Computed values

Sr₃CdB₈S₁₆ in P222; DFT-r2SCAN; calculated density: 3.05 g/cm³; atomization energy per atom: 4.63 eV atom⁻¹
K₂₈H₂₆O in Cm, neutral v_K, in the potassium-rich limit; r2SCAN+rVV10; defect formation energy: 1.72 eV
Ti47VGe47Si in Pm; DFT-r2SCAN (remark: the magnetic order is undecided); magnetization M: 0.00 μ_B/atom
Sc₂BiSb(101̄4) slab in R3̄m; DFT-r2SCAN; work function φ: 4.20 eV
ZnAl2GeN4 in P-42m; DFT-r2SCAN; bulk modulus: 202 GPa
ordered Sc₁.₅Al₀.₅N in P6₃/mmc; DFT-r2SCAN; elongation of the Wulff shape: 1.38; equilibrium crystal shape (ECS) flatness: 1; fraction of the Wulff shape covered by the predominant {hkl} family: 55 %; average surface energy of the equilibrium crystal shape: 1.58 J/m2; formation energy of a 5 nm nanoparticle: -1.385 eV atom⁻¹; Wulff shape sphericity Ψ: 0.92
IrSiAsP in P2₁; DFT-r2SCAN; volume per atom: 16.9 Å^3/atom
SrTh(BO3)2 in Pmn21; DFT-HSE06 (remark: without LO-TO splitting); highest Γ-point phonon frequency: 1433 cm^-1
Ta₂Nb₂PbSe in Pmma; DFT-r2SCAN; volume per atom: 20.4 Å^3/atom
PtZn₃(221) slab in Pm3̄n; DFT-r2SCAN; surface formation energy: 1.33 J/m2
RhBiSb(100) slab in P2₁/c; DFT-r2SCAN; surface formation energy: 0.77 J/m2
YCoSi₂(061) slab in Cmcm, non-spin-polarized; DFT-r2SCAN; work function φ: 3.96 eV
KLaSiO4 in Pnma; DFT-HSE06; computed band gap: 6.48 eV
moncheite (PtTe₂); r2SCAN+rVV10; calculated density: 9.97 g/cm³; energy above the lowest-energy combination of other phases: -80 meV/atom; atomization energy per atom: 4.14 eV atom⁻¹; DOS at the Fermi level: 0.40 per eV per atom [observed: density = 9.8 g/cm³ (CdI2 type, single crystal, slightly Pt-deficient, trace S, hydrostatic weighing)]
CaFe₂O₄ in Cmcm; r2SCAN+U; bulk modulus: 178 GPa [observed: CaFe2O4 (Pnma): bulk modulus = 181 GPa (synchrotron powder diffraction in a diamond anvil cell)]
ordered Ba₀.₅Sr₀.₅La₃Sc₂Mg₂Ge₄H₃ in P4mm; DFT-r2SCAN; calculated density: 5.04 g/cm³; energy above the lowest-energy combination of other phases: 39 meV/atom; atomization energy per atom: 3.95 eV atom⁻¹; DOS at the Fermi level: 0.16 per eV per atom
FeOs(100) slab in Pm3̄m; DFT-r2SCAN; surface formation energy: 3.20 J/m2
Ba₂CaB₂N₄ in C2/m; r2SCAN+rVV10; volume per atom: 16.9 Å^3/atom
Ac₄CdP₄Te in P3m1, elements: metals; DFT-r2SCAN; lowest formation energy of an AB + BA antisite defect pair: 1.34 eV
KNa5(C2O4)3 in P-1; DFT-HSE06; computed band gap: 5.09 eV
FeNi₅Si in P4/mmm; DFT-r2SCAN; computed band gap: 0.00 eV
Cu₃PSe₃S in Pmn2₁; HSEsol; magnetization M: 0.00 μ_B/atom
Mn₂Co₂Al(105) slab in I4/mmm; DFT-r2SCAN; surface formation energy: 2.16 J/m2
LaPd₂ in Cmcm; r2SCAN, for its lowest face; γs: 0.94 J/m2; workfunction ϕ: 3.43 eV